When CsRbNa4O3 (I4mm) is calculated with r2SCAN, the magnetic moment is 0.0 μB/atom.
When YScS₃(100) surface (Pnma, orthorhombic) is calculated with r2SCAN+rVV10, the surface energy is 1.0 J/m2.
We ran HSE06+D3 on AgPbOBr (P4/nmm, tetragonal) and found that its calculated band gap is 1.3 eV.
When TlHF₂ (I4/mcm, tetragonal) is calculated with HSE06, the calculated least direct gap is 4.61 eV.
When a surface of H₂P–Si(O)–Si–OH dimers at a strain of +0.5% is calculated with VASP (PBE, half hole), the O 1s shift is -0.31 eV and the Si 2p shift of the left atom is 0.50 eV.
We ran VASP (PBEsol with hybrid band edges) on GaSb grown in a hydrogen ambient (10^−1 bar, 700 °C, anion share 0.7) with Zn at a doping level of 10^20.01 cm⁻³ and given a post-growth anneal at 400 °C and found that its log10 of the holes per cm³ is 20.01, its acceptor level is 0.0107 eV, its log10 of the compensating charge per cm³ is 17.05, its log10 of the solubility per cm³ is 20.40 and its supersaturation is -0.233 eV.
When Cu₂SiSe₃ (Cc, monoclinic) is calculated with r2SCAN+rVV10, the volume is 20 Å³/atom.
We ran r2SCAN+rVV10 on RhSbF₈ (C2/m, monoclinic) and found that its density is 5.14 g/cm³ and its cohesive energy is 3.62 eV/atom.
We ran HSE06 on NbIO₆ (P2₁, monoclinic) and found that its calculated band gap is 2.9 eV.
When Re₂Os₂Pt (R3̄m, rhombohedral) is calculated with r2SCAN, the volume is 14 Å³/atom.
We ran an estimate of Ce³⁺'s light (PBEsol ΔSCF and a learned potential's force constants) on YSF (P6₃mc, hexagonal) and found that its estimated Stokes shift of Ce³⁺ is 0.35 eV and its estimated width of each of Ce³⁺'s two emission bands at 300 K is 233 meV.
When AcPd₂P₂ (I4/mmm, tetragonal) is calculated with r2SCAN, the volume is 19 Å³/atom.
We ran r2SCAN on Ba2Sc3Rh9 (Immm) and found that its volume is 19 Å³/atom.
When Ga₄As₃P (0.64 µm, 1e15 cm⁻³ doping) is calculated with band-to-band tunnelling in the simulated diode, from HSE06-matched PBE bands, the log10 of the tunnelling current at breakdown is -18.3 A/cm².
When BN: monolayer hexagonal BN with 3 C added and 1 N removed, structure 2ff42c is calculated with our DFT code (PBEsol), the energy from the start is 1.11 eV.
We ran r2SCAN+rVV10 on ZrSnO₄ (P2/c, monoclinic) and found that its magnetic moment is 0.0 μB/atom.
We ran PBE on BaAu₂Ge₂(112) surface (I4/mmm, tetragonal) and found that its surface energy is 0.5 J/m2.
We ran HSE06+D3 on Al2CO (Pmc21) and found that its formation energy is -1.4 eV/atom.
When H|Si2|H at +0.18% strain with 21×10¹² holes per cm² is calculated with r2SCAN, the Stark shift of the gap is -6 meV, the gate voltage is -2.12 V and the capacitance-equivalent thickness is 1.70 nm.
We ran HSE06 on TlPbI₃ (Cmcm, orthorhombic) and found that its calculated least direct gap is 2.79 eV. When TlPbI3 (Cmcm) is measured, the band gap is 2.25 eV (single crystal).
When K2NiF6 (Fm-3m) is calculated with r2SCANh, the calculated band gap is 4.0 eV.
When MnO/ZnO/Mo(100) at −0.5% strain is calculated with VASP (PBE+U), the work function is 2.80 eV, the ordering energy is 14.6 meV, the film's stress is -1.31 N/m and the work of separation is 2.96 J/m².
We ran HSE06 defect energies with mass action on a crystal of WSe₂ grown at anion share 0.3 and a temperature of 1100 °C, with tantalum doping of 10^19.7 per cm³ and found that its log10 of the holes per cm³ is 18.77, its log10 of the solubility per cm³ is 20.99 and its supersaturation is -0.863 eV.
We ran r2SCAN on NiRhIr₂ (I4̄m2, tetragonal) and found that its volume is 13 Å³/atom.
When 0.65 µm of Al3GaSb4, doped to 1e15 cm⁻³ is calculated with PBEsol, the energy above the binaries is 3.1 meV per atom.
We ran r2SCAN on K₃TmV₂O₈ (P3̄m1, trigonal) and found that its density is 3.84 g/cm³ and its energy above competing phases is -35 meV/atom.
When BeAl₂O₄ (Fd3̄m, cubic) is calculated with r2SCAN, the shear modulus is 167 GPa and the Young's modulus is 402 GPa. Experiment gives BeAl2O4 (Pnma) a shear modulus of 160 GPa (single crystal, aggregate average of measured single-crystal elastic constants) and a Young's modulus of 446 GPa.
We ran HSE06+D3 on ScGaCO (R3m, rhombohedral) and found that its calculated least direct gap is 3.16 eV, its density is 5.08 g/cm³ and its energy above competing phases is 421 meV/atom.
We ran our DFT code (PBE-D3) on methylbis(dimethylamino)(isopropylamino)stannane at 150 °C and found that its saddle energy on oxide is -0.66 eV, its reaction energy on oxide is -0.64 eV, its log10 of the selectivity for oxide is 4.61, its log10 of the exposure that coats the hole, in Pa·s is 1.51 and its log10 of the slower surface's coated share is -0.11.
When CaYPb (I4/mmm, tetragonal) is calculated with PBE, the volume is 32 Å³/atom.
We ran PBEsol on NaSrMgAg (P4/nmm, tetragonal) and found that its formation energy is -0.2 eV/atom.
When CsNa₃U₄Mo₂O₂₀ (P1̄, triclinic) is calculated with r2SCAN+rVV10, the formation energy is -2.8 eV/atom.